crystal  space group  case  functional  average volume per atom [Å3/atom]  experiment
α-Fe  -  +4.5% biaxial strain in the (111) plane  PET-OMat-S (machine-learned potential)  12.2  unstrained Fe (Im-3m): volume 11.64 Å³/atom (10 K, diffraction)
W2NbCN2  Pm  -  PBE  11.3  -
FeSi-type PtAl  -  at 9 GPa  r²SCAN  13.9  -
orthorhombic InZnVO$_{4}$  P222$_{1}$, orthorhombic  -  PBE+U  12.2  -